KCu2Mg2V3O12 (C2/c): theory against experiment

Volume. Calculations give 12.24 Å³/atom with r²SCAN and 12.28 Å³/atom with r2SCAN+U. Measurements give 12.31 Å³/atom (diffraction).